Benchmark for (N2H6)Cl2 (Pa-3)

Volume
- calculated, r2SCAN+rVV10: 11.91 Å³/atom
- lab: 12.20 Å³/atom (291 K, diffraction)

Formation energy
- calculated, r2SCAN+rVV10: -0.538 eV/atom
- lab: -90 kcal/mol, or -0.39 eV/atom (formation enthalpy, solid, 298 K)

Density
- calculated, r2SCAN+rVV10: 1.46 g/cm³
- lab: 1.42 g/cm³ (solid, 293 K)
- lab: 1.4226 g/cm³ (solid, 293 K)